| crystal | symmetry | case | method | remark | formation energy [eV/atom] | experiment |
|---|---|---|---|---|---|---|
| V12FeCoNi2 | No. 202 | - | PET-OMat-S (machine-learned potential) | - | -0.2 | - |
| cuprite (dicopper oxide) | - | - | GGA-PBE | doubtful | -0.4 | formation enthalpy -170 kJ/mol (298 K) |
| Mg5ZnGaAl3O12 | Cm | - | r2SCAN+D3(BJ)-ATM | doubtful: it includes the strain energy of another functional's geometry | -2.8 | - |
| W3MoB8 | No. 156 | - | GGA-PBE | doubtful: it includes the strain energy of another functional's geometry | -0.4 | - |
| SnGe | No. 166 | - | PET-MAD-S 1.6 (machine-learned potential) | - | 0.0 | - |
| CaMg2Bi2 | No. 164 | - | r²SCAN | doubtful: it includes the strain energy of another functional's geometry | -0.7 | - |
| Tl3NSe3 | No. 160 | - | GGA-PBEsol | doubtful: it includes the strain energy of another functional's geometry | 0.1 | - |
| GeSi5 | No. 44 | - | GGA-PBE | doubtful: it includes the strain energy of another functional's geometry | 0.0 | - |
| HfZrS4 | No. 12 | - | optB88-vdW | - | -1.9 | - |
| bismuth iodide (BiI3) | No. 162 | free-standing 2D crystal, 1L | PET-MAD-S 1.6+D3(BJ) (machine-learned potential) | - | -0.7 | - |
| antimony(III) selenide (Sb2Se3) | No. 62 | - | PBE+D3 | - | -0.3 | formation enthalpy -128 kJ/mol (at 298.15 K, by direct synthesis calorimetry) |
| Ba3Sr3Pb2O2 | No. 115 | - | SevenNet-l3i5 (machine-learned potential) | - | -1.4 | - |